DFT results

compound & symmetry & case & theory & remark & result & experiment \\
\hline
SnSi3 & Cmcm, #63 & biaxially strained by -0.75% in the (100) plane & r2SCAN & doubtful & E_strained − E_unstrained 1.254 meV per atom & - \\
ZrFeCo4 & F-43m, #216 & - & r2SCAN & - & atomic volume 13 Å3/atom & - \\
BaRuSb & P4/nmm, #129 & - & mBEEF & - & density of states within about 0.2 eV of the Fermi energy 0.717 states/eV per atom & - \\
Ru3ZnGa2 & P4/mmm, #123 & - & r2SCAN & - & formation energy from the elements -0.2 eV atom⁻¹ & - \\
Cs2SCl6 & Fm-3m & - & vdW-DF-C09 & - & atomic volume 27 Å3/atom & - \\
Ba2Sc2P2C & I4/mmm, #139 & - & PBEsol & - & crystallographic density Dx 4.520 g/cc; mean nearest-neighbour (NN) spacing 2.559 Å; lattice constant a 4.421 Å; c lattice constant 16.49 Å; ⟨dNN⟩ (C site, 4-fold coordination) 2.210 Å & - \\
Hf3Zr2TiSn2 & Fmmm, #69 & - & GAM & - & calculated E_gap 0.0 eV & - \\
β-Si3N4 & P63/m & +1% uniaxial strain along [0001] & SG4 & - & E_strained − E_unstrained 1.526 meV per atom; stress along the uniaxial loading direction (positive for tension) 4.793 GPa & - \\
ZrSnO4 & Cmmm & at 8 GPa & optB88-vdW & without LO-TO splitting & highest-frequency Γ mode without LO–TO splitting 786 1/cm & - \\
Sr3CaHg2Ge2 & P-4m2, #115 & - & SCAN & - & formation energy from the elements -0.7 eV atom⁻¹ & - \\
Mn2WCo3Pt3Ni3 & P-1, #2 & - & r2SCAN & - & crystallographic density Dx 13.33 g/cc; mean nearest-neighbour (NN) spacing 2.596 Å; lattice constant a 5.214 Å; b lattice parameter 5.230 Å; c lattice constant 6.423 Å; average nearest-neighbor distance around Mn (CN = 12) 2.630 Å & - \\
CaAl2Si2O8 & P-3 & - & MS0 & - & formation energy from the elements -3.2 eV atom⁻¹ & CaAl2Si2O8 (anorthite, P-1): formation enthalpy -4234 kJ/mol (298.15 K) \\
HfGeO4 & I41/a, #88 & biaxially strained by +2.4% in the (001) plane & r2SCAN & - & lattice constant a 4.971 Å; c lattice constant 10.32 Å; crystallographic density Dx 8.210 g/cc; mean nearest-neighbour (NN) spacing 1.854 Å; shortest center-to-vertex distance in the Hf coordination polyhedron 2.178 Å; longest center-to-vertex distance in the Hf coordination polyhedron 2.243 Å & unstrained HfGeO4 (I41/a): a = 4.862, c = 10.497 Å (diffraction) \\
wurtzite BeTe & P63mc, #186 & biaxially strained by +1.5% in the (11-20) plane & PBEsol+D3(BJ) & - & calculated smallest direct gap 2.786 eV & unstrained BeTe (F-43m): smallest direct gap 4.2 eV \\
Cr2Ir & Cmcm, #63 & - & PBEsol & - & density of states within about 0.2 eV of the Fermi energy 1.188 states/eV per atom & - \\
Tl2LiIrCl6 & I4/m & - & PET-MAD-S 1.6 (machine-learned potential) & - & Voigt–Reuss–Hill shear modulus 9.70 GPa; modulus of elasticity (Hill average) 26.14 GPa; elastic stiffness c11 48.39 GPa; elastic stiffness c12 14.54 GPa; elastic stiffness c13 24.52 GPa; elastic stiffness c33 32.82 GPa & - \\